Computed values

crystal & space group & theory & remark & result & experimental value \\
\hline
wolframite indium orthotantalate & No. 13 & hybrid DFT (HSE06) & - & calculated min. direct gap 5.52 eV & - \\
EuMg$_{2}$Sb$_{2}$ & No. 164 & revPBE & - & spin contribution to the Eu magnetic moment 6.89 μB & - \\
wakefieldite (cerium(III) vanadate) & - & HSE06+D3 & in its own antiferromagnetic order & net magnetization 0.00 μ_B/atom & - \\
Tl4Ta2S11 & P-1 & BLYP & it relaxed far from the starting structure & unit-cell parameter a 8.624 angstrom; b 9.755 angstrom; length of lattice vector c 14.020 angstrom; lattice angle α 72.17 degrees; interaxial angle β 89.02 degrees; γ 83.74 degrees & - \\
orthorhombic potassium cyanide & No. 59 & vdW-DF3-opt2 & - & mean atomic volume 21.9 Å^3/atom & - \\
monticellite (calcium magnesium orthosilicate) & - & revPBE & - & bulk elastic modulus 92 GPa & bulk modulus 113 GPa (monticellite, 300 K) \\
tetragonal CsPb$_{2}$Br$_{5}$ & - & vdW-DF2 & - & C$_{33}$ 17.7 GPa; C$_{44}$ 8.0 GPa; C$_{66}$ 13.8 GPa & - \\
TlCuSe$_{2}$ & No. 122 & LAK & - & mean atomic volume 27.3 Å^3/atom & volume 24.81 Å³/atom (diffraction) \\